Crystal; Space group; Case; Functional; Remark; Result; expt.
AlGaInN3; Cm; (010) slab, 4.9 Å film; PET-MAD-S 1.6 (machine-learned potential); -; E_surf 1.90 J/m^2; -
La; -; slab model of the (10-10) surface, about 10 Å thick; r2SCAN+rVV10; -; electron work function 3.17 eV; -
AlAu4; R-3m; -; DFT-PBEsol; -; "a-axis lattice constant 2.980 Å; c lattice constant 32.65 Å"; -
4H-SnS2; P63mc; free-standing 2D crystal, 4 layers; PBE+D3(BJ); -; energy of cleavage 0.34 J/m^2; -
delta′-NbN; P63/mmc; neutral Nb vacancy, 36-atom cell, Nb-rich; DFT-r2SCAN; -; formation energy 2.37 eV; -
Sn2SiGeO8; Immm; neutral O vacancy (next to 1 Ge, 1 Si and 1 Sn), 24-atom cell, from the pure elements; LAK; doubtful: it includes the strain energy of another functional's geometry; formation energy 4.47 eV; -
InGaSe2; P3m1; sheet, 4 layers; DFT-HSE06; -; calculated VBM–CBM gap 1.33 eV; -
rock-salt NaCl; Fm-3m; (110) surface, 16.1 Å film; DFT-PBE; -; "average nearest-neighbor distance ⟨dNN⟩ 2.785 Å; distance between the top and bottom atomic planes of the slab 14.13 Å; minimum interatomic distance 2.713 Å"; -
FeS; -; free-standing 2D crystal; DFT-PBE; -; electron work function 4.87 eV; -
HfZr4; P-6m2; -; DFT-r2SCAN; -; near-Fermi-level density of states (DOS, window half-width ≈ 0.4 eV) 0.987 states/eV per atom; -
HfSnO4; Cmmm; (010) surface, 10.4 Å film; DFT-PBE; -; EA 5.72 eV; -
CsCl-type AlIr; -; (110) slab, 16.9 Å film; DFT-PBE; -; near-Fermi-level density of states (DOS, window half-width ≈ 0.2 eV) 0.242 states/eV per atom; -
Co6MoW; P-6m2; -; DFT-PBE; -; formation energy -0.08 eV atom⁻¹; -
BaNi2As2; C2/m; -; DFT-PBE; -; near-Fermi-level density of states (DOS, window half-width ≈ 0.2 eV) 0.743 states/eV per atom; -
cubic SnMg2; -; (111) slab, 7.9 Å film; revPBE; -; ionization potential 3.44 eV; -
SiSSe; -; As replacing Se (As_Se) in a sheet, 1 in 12; DFT-PBE; doubtful; electron work function 5.65 eV; -
AlGaInP3; Imm2; (010) slab, 6.0 Å film; HSE06@PBE; -; EA 4.66 eV; -
Na6SbBi; P-6m2; (11-20) slab, 5.4 Å film; PET-MAD-S 1.6+D3(BJ) (machine-learned potential); -; E_surf 0.42 J/m^2; -
ZnCdMg2S4; P3m1; (11-20) slab, 6.0 Å film; RPBE; -; EA 2.98 eV; -
K2AgVS4; Fddd; -; DFT-r2SCAN; -; mean atomic volume 26.3 A^3/atom; volume = 26.18 Å³/atom (diffraction)
tetragonal HfO2; -; (100) slab, 5.3 Å film; HSE06@PBE; -; EA 1.58 eV; HfO2 (phase not stated): electron affinity = 2.7 eV
MoNbS4; P-6m2; Bi replacing S (Bi_S) (next to 3 Mo), 25% Bi; LAK; -; near-Fermi-level density of states (DOS, window half-width ≈ 0.4 eV) 0.606 states/eV per atom; -
Ti2ZrHfO8; P2; neutral vacancy on the O sublattice (V_O) (site 2 of 4), 24-atom cell; DFT-PBEsol; -; "calculated max. energy gap near EF 2.723 eV; calculated occupied-unoccupied gap 0.303 eV"; -
ZnCd3Te4; P-43m; neutral Cd interstitial (Cd_i), 32-atom cell; DFT-r2SCAN; -; greatest distance moved by any host atom 0.215 Å; -